DFT results

Task: estimate the TM result for Ti₂Co₄CuRh (P4/mmm, tetragonal) (SL with (m, n) = (2, 2)) (remark: doubtful: it includes the strain energy of another functional's geometry).
Answer: formation enthalpy -0.28 eV atom⁻¹

Q: What does DFT-r2SCAN give for CoRhPt₄ (Cmme, orthorhombic) (SL with (m, n) = (2, 2))?
A: The formation enthalpy is -0.11 eV atom⁻¹.

Task: estimate the DFT (LDA) result for Nb₂C (P3̄m1, trigonal) (remark: doubtful: it includes the strain energy of another functional's geometry).
Answer: formation enthalpy -0.54 eV atom⁻¹
Measurements on Nb2C (phase not stated) find a formation enthalpy of -194.97 kJ/mol (298 K).

Task: estimate the PET-OMat-S+D3(BJ) (machine-learned potential) result for ordered GaTe₀.₂₅Se₀.₂₅S₀.₅ (P3m1, trigonal) (SL with (m, n) = (2, 2)).
Answer: formation enthalpy -0.53 eV atom⁻¹

Task: estimate the vdW-DF result for HfZrCN (P-6m2) (2 + 2 superlattice) (remark: doubtful: it includes the strain energy of another functional's geometry).
Answer: formation enthalpy -1.48 eV atom⁻¹

Q: What does DFT-PBEsol give for Fe₂NiAl (F4̄3m, cubic)?
A: The formation enthalpy is -0.28 eV atom⁻¹.

Task: estimate the rSCAN result for HfTiWAl2Ga (Cm) (1 + 1 superlattice) (remark: doubtful: it includes the strain energy of another functional's geometry).
Answer: formation enthalpy -0.35 eV atom⁻¹

Task: estimate the DFT (LDA) result for ordered BaSe₀.₂₅S₀.₂₅Te₀.₅ (Pmm2, orthorhombic) (remark: doubtful: it includes the strain energy of another functional's geometry).
Answer: formation enthalpy -2.06 eV atom⁻¹

Task: estimate the SOGGA11 result for ordered Pd₂AgZn₀.₅Hg₀.₅ (P4/mmm, tetragonal) (SL with (m, n) = (1, 1)).
Answer: formation enthalpy -0.22 eV atom⁻¹

Q: What does DFT-HSE06 give for Ba₂AgIrS₄ (C2/m, monoclinic) (SL with (m, n) = (1, 1))?
A: The formation enthalpy is -1.10 eV atom⁻¹.

Task: estimate the OFR2 result for Pd₃In (Pm3̄m, cubic).
Answer: formation enthalpy -0.44 eV atom⁻¹
In the lab, Pd3In (I4/mmm) shows a formation enthalpy of -212.6 kJ/mol (powder, 320 K, liquid-tin solution calorimetry).

Q: What does DFT-r2SCAN give for RbAlAs (C2/m, monoclinic)?
A: The formation enthalpy is -0.58 eV atom⁻¹.

Task: estimate the rev-vdW-DF2 result for InHSe (P-1).
Answer: formation enthalpy -0.30 eV atom⁻¹

Q: What does DFT (LDA) give for HfNbSe2Te2 (P3m1)?
A: The formation enthalpy is -0.83 eV atom⁻¹.

Q: What does DFT (LDA) give for Hg2SnGeAs2P2 (P-4) (2 + 2 superlattice) (remark: doubtful: it includes the strain energy of another functional's geometry)?
A: The formation enthalpy is 0.02 eV atom⁻¹.

Task: estimate the BLYP result for ordered Mg₀.₂₅Hg₀.₂₅Cd₀.₅Se (P222₁, orthorhombic) (SL with (m, n) = (2, 2)).
Answer: formation enthalpy -0.83 eV atom⁻¹